DFT results

Q: What does r²SCAN give for Pd3Pt4 (Immm)?
A: The cell volume per atom is 15 Å^3/atom.

Task: estimate the r²SCAN result for CaSb2Se2F4 (I4/mmm).
Answer: cell volume per atom 17 Å^3/atom

Q: What does r²SCAN give for hexagonal InHoO3?
A: The cell volume per atom is 14 Å^3/atom.

Task: estimate the HSE result for zircon-type CrTmO4.
Answer: cell volume per atom 13 Å^3/atom
Experiment gives CrTmO4 (I41/amd) a volume of 12.74 Å³/atom (diffraction).

Task: estimate the r²SCAN result for dolomite-type BaSnB2O6.
Answer: cell volume per atom 13 Å^3/atom

Task: estimate the r2SCAN+rVV10 result for SnSm2I2 (R-3m).
Answer: cell volume per atom 36 Å^3/atom

Task: estimate the r2SCANh result for VBaTeO6 (P-31c).
Answer: cell volume per atom 15 Å^3/atom

Task: estimate the r2SCAN+rVV10 result for Y4Ga2N (I4/mmm).
Answer: cell volume per atom 23 Å^3/atom

Task: estimate the r²SCAN result for TcNb7Li24O32 (Cm).
Answer: cell volume per atom 9 Å^3/atom

Task: estimate the r2SCAN+rVV10 result for ScInTe3 (R3m).
Answer: cell volume per atom 33 Å^3/atom

Q: What does r²SCAN give for WNbTiBi5O15 (Cc)?
A: The cell volume per atom is 14 Å^3/atom.

Task: estimate the r2SCAN+U result for AlCu16La15O48 (R3).
Answer: cell volume per atom 11 Å^3/atom